Simulation summary

r2SCAN+rVV10 predicts that rhombohedral CoThCl (R-3m) has an atomic volume of 23 A^3/atom. DFT (r2SCAN) predicts that orthorhombic Hf$_3$GaN (Cmcm) has an atomic volume of 16 A^3/atom. r2SCAN+U+rVV10 predicts that InMoO3 (P21/m) has an atomic volume of 14 A^3/atom. r2SCAN+rVV10 predicts that NaSrMo2O6 (P4/mmm) (no spin) has an atomic volume of 12 A^3/atom. DFT (r2SCAN) gives ZnGaAlO4 (Imma) an atomic volume of 10 A^3/atom. DFT (r2SCAN) gives tetragonal KMgSb (P4/nmm) an atomic volume of 32 A^3/atom. Experimentally, it has a volume of 31.65 Å³/atom (diffraction). r2SCAN+rVV10 predicts that NaZn2GaTe4 (I-42m) has an atomic volume of 31 A^3/atom. r2SCAN+U gives triclinic Ag$_2$Zn$_2$Mo$_3$O$_{12}$ (P1) an atomic volume of 14 A^3/atom. DFT (r2SCAN) predicts that orthorhombic Sr$_2$Rh$_3$Ge$_5$ (Ibam) has an atomic volume of 19 A^3/atom. DFT (r2SCAN) predicts that Lu16Zr15TiO56 (Cm) has an atomic volume of 16 A^3/atom. DFT (r2SCAN) gives monoclinic Ba$_3$SnO$_4$ (P2$_1$/c) an atomic volume of 21 A^3/atom. r2SCANh gives cubic ReGa$_{26}$As$_{27}$ (F-43m) an atomic volume of 23 A^3/atom. DFT (r2SCAN) gives orthorhombic Y$_2$NiRh$_4$B$_4$ (Fmmm) an atomic volume of 13 A^3/atom. DFT (r2SCAN) predicts that cubic MoZn$_7$ (Fm-3m) has an atomic volume of 14 A^3/atom. DFT (r2SCAN) predicts that eight-layer shifted hexagonal perovskite Ba$_8$CoNb$_6$O$_{24}$ has an atomic volume of 14 A^3/atom. r2SCAN+rVV10 gives CuGeAsTe (Pmn21) an atomic volume of 24 A^3/atom. r2SCAN+rVV10 gives tetragonal HoCrO$_4$ (I4$_1$/amd) an atomic volume of 13 A^3/atom. In experiments on it, the volume is 13.21 Å³/atom (diffraction). DFT (r2SCAN) predicts that monoclinic CaAu$_6$ (C2/c) has an atomic volume of 19 A^3/atom. DFT (r2SCAN) gives CaSb2Te4 (R-3m) an atomic volume of 34 A^3/atom. r2SCAN+rVV10 gives tetragonal Cu$_2$InBSe$_4$ (I-42m) an atomic volume of 20 A^3/atom. DFT (r2SCAN) gives monoclinic Ba$_5$YO$_6$ (C2/m) an atomic volume of 20 A^3/atom. DFT (r2SCAN) predicts that hexagonal ScZrN$_2$ (P6$_3$/mmc) has an atomic volume of 12 A^3/atom. DFT (r2SCAN) predicts that Ag4HgGe2S7 (Cc) has an atomic volume of 23 A^3/atom. Experiment gives it a volume of 22.32 Å³/atom (diffraction). hybrid DFT (HSE06) predicts that Zn2SnSiAs4 (I-4) has an atomic volume of 24 A^3/atom.